Crystal & Space group & Case & lab value & Theory & Remark & Result \\
\hline
Sn$_3$HfO$_8$ & C2/m, No. 12 & - & - & HSE06@PBE & - & calculated energy gap 3.71 eV \\
alpha-MgCl2 & R-3m & +2.4% biaxial strain in the (0001) plane & - & PBE+D3(BJ) & - & out-of-plane strain ε$_⊥$ for the (0001) orientation -1.575 % \\
Mg$_2$PH & P-6m2, No. 187 & at 6 GPa & - & CHGNet 0.3.0 (machine-learned potential) & - & atomic volume 17.6 Å³ per atom \\
NiPd & R-3m, No. 166 & +0.75% biaxial strain in the (0001) plane & - & PBE & - & net magnetization 0.54 μB per atom \\
ZrO2 & P42/nmc & - & band gap = 5.8 eV (tetragonal) & RPBE & - & calculated energy gap 4.14 eV \\
ZrS2 & - & sheet & - & GLLB-SC & - & calculated minimum direct band gap 2.349 eV \\
PdFe & P3m1, No. 156 & - & PdFe (CuAuI type, P4/mmm): ordered moment = 2.85 μB (for Fe) & PBEsol & - & DOS within ~0.2 eV of E$_F$ 1.037 states/eV per atom; Fermi velocity averaged over the Fermi surface 2.777 10⁵ m/s; degree of spin polarisation around E$_F$ -68.17 %; largest atomic spin magnetic moment 2.809 μB \\
ZnY$_2$P$_2$Br$_2$ & R3m, No. 160 & - & - & r2SCAN & - & mass density 4.002 g/cc; average nearest-neighbor distance 2.555 Å; a-axis lattice constant 8.036 Å; cell length c 20.70 Å; avg. 1NN shell distance (Zn site) 2.334 Å \\
Cd$_6$S$_5$Se & Cm, No. 8 & - & - & RPBE & - & average electron effective mass 0.12 mₑ \\
body-centered cubic Na & - & - & bulk modulus = 6.8 GPa (experimental value quoted from Kittel's table) & optB88-vdW & - & compression modulus 10 GPa \\
CuLiI$_2$ & P4/mmm, No. 123 & - & - & PBE & - & mass density 5.388 g/cc; average nearest-neighbor distance 2.916 Å; a-axis lattice constant 4.123 Å; cell length c 5.878 Å; average I-site bond length (6 nearest neighbors) 2.924 Å \\
BeY3PS4 & P-43m & on the lattice of BeSc3PS4 & - & PBE & without LO-TO splitting & highest phonon wavenumber at q = 0 (without LO–TO splitting) 711 cm-1 \\
AlBiCe$_2$O$_6$ & P4/mmm, No. 123 & - & - & MACE-MPA-0 (machine-learned potential) & without LO-TO splitting & highest phonon wavenumber at q = 0 (without LO–TO splitting) 750 cm-1 \\
CaCu5-type Ni$_5$Y & - & - & volume = 13.58 Å³/atom (diffraction) & PBEsol & - & atomic volume 13.0 Å³ per atom \\
Sn$_3$TiO$_6$ & P4/mmm, No. 123 & - & - & PBEsol & - & a-axis lattice constant 3.993 Å; cell length c 7.930 Å; mass density 6.567 g/cc; average nearest-neighbor distance 2.120 Å \\
Nb3Mo2N5 & C2/m & - & - & RPBE & - & DOS within ~0.2 eV of E$_F$ 0.496 states/eV per atom \\